Calculated properties

crystal & symmetry & system & method & remark & result & expt. \\
\hline
TaNbSe5 & Amm2 & at 1.5 GPa & DFT-PBEsol & - & density of states within about 0.2 eV of the Fermi level 0.583 states/eV per atom & - \\
Hf-Co-Cu compound Hf4CoCu & C2/m, No. 12 & - & DFT-PBE & - & density of states within about 0.2 eV of the Fermi level 0.769 states/eV per atom; spin polarisation near the Fermi level 6.58 %; largest spin moment on one atom 0.818 μB & - \\
GeI2 & - & 2D sheet & DFT-PBEsol & - & electron affinity 3.74 eV & - \\
hafnium tungsten cobalt silicide (HfWCoSi2) & I-4m2, No. 119 & +3% biaxial strain parallel to (001) & DFT-PBEsol & - & volume 15.1 Å³/atom & - \\
Co-Cu compound CoCu & P-6m2, No. 187 & +2.25% biaxial strain parallel to (10-10) & DFT-PBE & - & net moment 0.83 μB/atom & - \\
indium arsenide (InAs) & P63/mmc, No. 194 & - & PET-OMat-S (machine-learned potential) & - & volume 24.1 Å³/atom & InAs (F-43m): volume = 27.79 Å³/atom (diffraction) \\
LiFeCO4 & Pnma, No. 62 & - & PBE+U & - & lattice constant a 9.428 Å; lattice constant b 3.141 Å; lattice constant c 9.347 Å & - \\
Gd2Co7-type La2Ni7 & - & +2% biaxial strain parallel to (0001) & WC & - & calculated band gap 0.00 eV & - \\
SnO & Pmn21 & -2.4% biaxial strain in the (010) plane & DFT (LDA) & without LO-TO splitting & top optical phonon 473 cm-1 & - \\
cadmium zinc silicide (CdZnSi) & P-6m2, No. 187 & P = 8 GPa & DFT-PBE & - & lattice constant a 4.138 Å; lattice constant c 10.52 Å; density 6.576 g/cm³; mean distance to the nearest neighbour 2.559 Å; shortest distance from Si to its first shell of neighbours 2.389 Å; change in volume -10.82 % & - \\
Pt-Li-Au compound PtLiAu2 & P2/m, No. 10 & - & MACE-MPA-0 (machine-learned potential) & - & shear modulus (Hill average) 33.65 GPa; Young's modulus (Hill average) 91.94 GPa; Poisson's ratio (Hill average) 0.366; longitudinal speed of sound in a polycrystal 3.256 km/s; transverse speed of sound in a polycrystal 1.496 km/s; elastic Debye temperature 197.3 K & - \\
TaMo3CN & Cm & +0.75% biaxial strain in the (001) plane & DFT (LDA) & - & density of states within about 0.2 eV of the Fermi level 0.582 states/eV per atom & - \\